Computed values

HISS gives rhombohedral In7PAs6 [R3m, No. 160] ([11-20] axis strained uniaxially by +2%) a volume of 27.7 Å³ per atom.
LDA gives cubic perovskite cesium magnesium chloride (remark: doubtful) a hole mass (harmonic mean over directions) of 1.128 m_e.
LDA predicts that monoclinic PtNiCo4Fe6 [C2/m, No. 12] (remark: doubtful: it includes the strain energy of another functional's geometry) has a formation energy of 0.06 eV per atom.
r2SCAN predicts that tetragonal Zn3Au2Rh [P4/mmm, No. 123] has a formation energy of -0.32 eV per atom.
HSE06 gives trigonal W4Se5Te3 [P3m1, No. 156] ([1-100] axis strained uniaxially by +2%) a calculated band gap of 0.71 eV.
PBEsol gives HfTaCd [P4/nmm] (on the lattice of HfTaAg) a calculated band gap of 0.00 eV.
rVV10 gives triclinic Pt2Se2ClF3 [P1, No. 1] (constrained to the Pt2Te2ClF3 lattice) (remark: without LO-TO splitting) a highest zone-center phonon of 438 cm⁻¹.
PBEsol gives orthorhombic AlPtLu2 [Amm2, No. 38] a bulk modulus of 90 GPa.
BEEF-vdW predicts that hcp Al [P63/mmc] has a volume of 16.4 Å³ per atom. As measured, Al (Fm-3m) has a volume of 16.41 Å³/atom (diffraction).
PBEsol predicts that triclinic Al3Gd2LaTe6 [P1, No. 1] has a shear modulus (Hill average) of 37.34 GPa, a Young's modulus (Hill average) of 91.56 GPa, a highest zone-centre vibration of the computed cell of 294.6 cm⁻¹, a largest spin moment on one atom of 6.965 μB, an energy of mixing from LaAlTe2 and GdAlTe2 in the Pm structure of 3.735 meV/atom and a Poisson's ratio (Hill average) of 0.226.
MACE-MPA-0 (machine-learned potential) gives Y5Pb2O12 [C2/m] (remark: without LO-TO splitting) a highest zone-center phonon of 612 cm⁻¹.
rVV10 gives tetragonal Y2O2BrI [P4mm, No. 99] an electron effective mass of 0.51 electron masses.
HSE06 predicts that tetragonal Co2YSiSb [I4mm, No. 107] has a magnetic moment of 0.61 μB per atom.
rVV10 gives Ba2Ca2IBr7 [Cm] an electron effective mass of 0.43 electron masses.
mBEEF gives trigonal Na3H2F [P-3m1, No. 164] a volume of 13.2 Å³ per atom.
PBEsol predicts that tetragonal ZnRu3SiGe [I4/mmm, No. 139] has a density of states within about 0.4 eV of the Fermi level of 0.612 states/eV per atom.
HLE16 predicts that orthorhombic MgPb3SeTe3 [Amm2, No. 38] has an electron effective mass of 0.21 electron masses.
MACE-MPA-0 (machine-learned potential) gives Cd4Hg2S4TeSe [P1] (+3% biaxial strain in the (001) plane) a lowest optical phonon at the zone centre (negative if imaginary) of 23.29 cm⁻¹.
r2SCAN gives cubic Ge3N4 (germanium nitride) [I-43d, No. 220] a mean electronic relative permittivity of 5.310, a long-wavelength refractive index (mean over directions) of 2.304 and a birefringence (extraordinary less ordinary index) of 0.000. Measurements on Ge3N4 (Fd-3m) find a refractive index of 2.4 (Brillouin scattering combined with laser ultrasonics).
r2SCAN gives monoclinic WYN3 [P2_1/m, No. 11] a volume of 15.6 Å³ per atom.
r2SCAN gives monoclinic Ge6S2Te3Se [Cm, No. 8] (remark: doubtful: it relaxed to a cell whose proportions differ from the given one's by over 8%) a bulk modulus of 29 GPa.
optB88-vdW predicts that rhombohedral HgSnS2 [R3m, No. 160] has a hole mass (harmonic mean over directions) of 0.833 m_e.
r2SCAN+rVV10 gives CuPt-type AlInP2 (under an applied pressure of 1 GPa) a volume of 22.5 Å³ per atom.
PBEsol predicts that tetragonal Mg4CuIr [P4/mmm, No. 123] has a lowest optical phonon at the zone centre (negative if imaginary) of 95.59 cm⁻¹, a resistivity from phonons at 300 K (in the basal plane) of 6.390 μΩ cm, a resistivity from phonons at 300 K (along c) of 6.460 μΩ cm, an electron-phonon coupling constant λ of 0.191 and an electrons' mean free path at 300 K of 23.23 nm.
HSE06 predicts that tetragonal Mo2TaTiGe2 [P4mm, No. 99] (remark: doubtful: the cell is unstable against strain in DFT) has an elastic constant C11 of 201.9 GPa, an elastic constant C12 of 266.5 GPa, an elastic constant C13 of 125.8 GPa, an elastic constant C33 of 399.0 GPa and an elastic constant C44 of 69.62 GPa.
MACE-MPA-0 (machine-learned potential) predicts that tetragonal AgRu4MoNb2 [P4/mmm, No. 123] has a formation energy of 0.01 eV per atom.
HSE06 predicts that hexagonal SnNi3 ([1-100] axis strained uniaxially by -1.2%) has a lowest optical phonon at the zone centre (negative if imaginary) of 102.0 cm⁻¹.
rVV10 predicts that trigonal NbSTe [P3m1, No. 156] (constrained to the VSTe lattice) has a density of states within about 0.2 eV of the Fermi level of 0.818 states/eV per atom.
rVV10 gives monoclinic Al4SeS3 [Cm, No. 8] (remark: doubtful) an electron effective mass of 0.46 electron masses.
r2SCAN predicts that NbAl [Fd-3m] has a volume of 16.7 Å³ per atom.
r2SCAN predicts that trigonal ZrSc2SrO6 [P-3m1, No. 164] has a hole mass (harmonic mean over directions) of 1.911 m_e, a shear modulus (Hill average) of 53.84 GPa, a Young's modulus (Hill average) of 144.5 GPa, an elastic constant C11 of 212.8 GPa and an elastic constant C12 of 111.5 GPa.
PBEsol predicts that InGaPAs [Pmm2] has a volume of 24.0 Å³ per atom.